Computed values

Calculations on PtAs2 [C2/c, No. 15] with r2SCAN yield a G_Hill of 57.04 GPa, an E_Hill of 144.7 GPa, a VRH Poisson's ratio of 0.269, a longitudinal wave speed c_L in a polycrystal of 4.356 km/s and a transverse wave speed c_T in a polycrystalline solid of 2.450 km/s.

Calculations on KYIn2Br6 [R3, No. 146] with HSE06 yield a θ_D from elastic constants of 94.58 K.

With PET-OMat-S (machine-learned potential), we obtain for Hf2Sn [I4/mmm, No. 139] a formation energy per atom of -0.3 eV per atom.

With WC, we obtain for Lu2PdAg [P4/mmm, No. 123] (uniaxial strain ε = +0.5% along [110]) a calculated band gap of 0.0 eV.

With r2SCAN, we obtain for Na2SrSnTe4 [I-42m, No. 121] (remark: without LO-TO splitting) a highest-frequency Γ mode without LO–TO splitting of 186 1/cm.

Calculations on CaLaAgSeTe2 [Cmcm] (on the lattice of SrLaAgSeTe2) with HSE06 (remark: without LO-TO splitting) yield a highest-frequency Γ mode without LO–TO splitting of 155 1/cm.

With PBEsol+DMFT, we obtain for CdRuPdIn [F-43m] a max. long-lived d moment (PM state) of 0.191 Bohr magnetons, a largest equal-time local magnetic moment of any d shell of 1.449 Bohr magnetons and a mass enhancement factor of 1.301.

With PBEsol, we obtain for RbCl2 [I4/mmm, No. 139] a formation energy per atom of -1.4 eV per atom.

When TiNi3 (P63/mmc) is measured, the formation enthalpy is -175 kJ/mol (solution calorimetry in liquid Al). With TM, we obtain for L12 TiNi3 [Pm-3m, No. 221] a formation energy per atom of -0.5 eV per atom.

Calculations on YLu2F3Br6 [C2/m, No. 12] with r²SCAN+D3(BJ) yield a V/N of 28 Å³/atom.

Calculations on Ga5AsSb4 [Imm2] with r2SCAN (remark: without LO-TO splitting) yield a highest-frequency Γ mode without LO–TO splitting of 248 1/cm.

Calculations on VIr2Zn [P4/mmm, No. 123] with PBEsol yield a bulk modulus B of 252 GPa.

With optB88-vdW, we obtain for MgSrRh4 [F-43m, No. 216] a near-Fermi-level density of states (DOS, window half-width ≈ 0.2 eV) of 1.101 states/eV per atom.

With PBEsol+SOC, we obtain for SrAg2Se2 [P-3m1, No. 164] a calculated band gap of 0.3 eV.

Calculations on GaAl6As7 [I-4m2, No. 119] with HSEsol yield a calculated lowest direct bandgap of 2.020 eV.

Calculations on Be3Zn3TeSe5 [Cm] with r2SCAN yield an average nearest-neighbor distance around Te (CN = 4) of 2.511 angstrom and an average nearest-neighbor distance around Se (CN = 4) of 2.366 angstrom.

With MACE-MPA-0 (machine-learned potential), we obtain for MgCd2S3 [P3m1, No. 156] (under biaxial strain of -1% in the (0001) plane) a ΔE vs. the undeformed cell of 1.413 meV per atom and a ⟨σ_∥⟩ (tension positive) of -0.904 GPa.

Calculations on Pb4SSe2Te [Pmm2, No. 25] with ωB97X yield a calculated band gap of 4.5 eV.

With LDA (VWN), we obtain for Ba2AuAs [R-3m, No. 166] (remark: doubtful: it includes the strain energy of another functional's geometry) a ΔE relative to Fm-3m of 115.3 meV per atom.

With SOGGA, we obtain for TiTaNbAl [F-43m, No. 216] a min. optical phonon freq. at Γ (imag. as negative) of 142.7 1/cm.

Calculations on MgHgS2 [Pmc21, No. 26] with r2SCAN yield a hole effective mass m_h* harmonically averaged over directions of 0.567 mₑ and a ΔE relative to P-4m2 of -1.78 meV per atom.

Calculations on NaAgGa2Te4 [I-4, No. 82] (under biaxial strain of -1.5% in the (001) plane) with PBEsol yield a ΔE vs. the undeformed cell of 1.392 meV per atom and a ⟨σ_∥⟩ (tension positive) of -0.478 GPa.

Calculations on LuCoF6 [R-3, No. 148] with PBEsol+U yield a near-Fermi-level density of states (DOS, window half-width ≈ 0.2 eV) of 0.950 states/eV per atom, a spin polarisation of the electronic states near the Fermi level of -100 % and a highest spin magnetic moment among all atomic sites of 3.276 Bohr magnetons.

With PET-OMat-S (machine-learned potential), we obtain for Ir5Ni [P4/mmm, No. 123] a V/N of 14 Å³/atom.

When BaS2 (C2/c) is measured, the band gap is 2.7 eV (film, 295 K, optical transmission). Calculations on BaS2 [I4/mcm, No. 140] (under biaxial strain of +1% in the (001) plane) with PBEsol yield a calculated band gap of 1.3 eV.

Calculations on MgHgSe2 [I-42d, No. 122] (uniaxial strain ε = -1% along [001]) with DD-r²SCANH yield a calculated band gap of 2.0 eV.

With PET-MAD-S 1.6 (machine-learned potential), we obtain for Ir5GaAl4 [P4/mmm] a single-crystal elastic constant C44 of 123.5 GPa, a VRH Poisson's ratio of 0.274, a longitudinal wave speed c_L in a polycrystal of 4.995 km/s, a transverse wave speed c_T in a polycrystalline solid of 2.788 km/s and a θ_D from elastic constants of 387.6 K.

Calculations on BaPtAl2 [R3m, No. 160] with PBEsol (remark: without LO-TO splitting) yield a highest-frequency Γ mode without LO–TO splitting of 356 1/cm.

Calculations on SeO2 [P42/mbc, No. 135] ([110]–[001] shear strain: +1.5%) with HISS yield a calculated lowest direct bandgap of 6.123 eV.

With optB86b-vdW+U, we obtain for GdScO2 [R-3m, No. 166] a net magnetization of 1.8 μB/atom.

Calculations on SrMg2P2O8 [P-3] with HSE06 yield a calculated band gap of 6.7 eV.

With r2SCAN, we obtain for LuScB2O6 [R-3, No. 148] a ρ of 5.276 g/cm³, a ⟨d_NN⟩ of 1.538 angstrom, an a of 4.838 angstrom, a lattice parameter c of 15.72 angstrom and a ⟨d⟩ from the Sc site to its 6 NNs of 2.121 angstrom.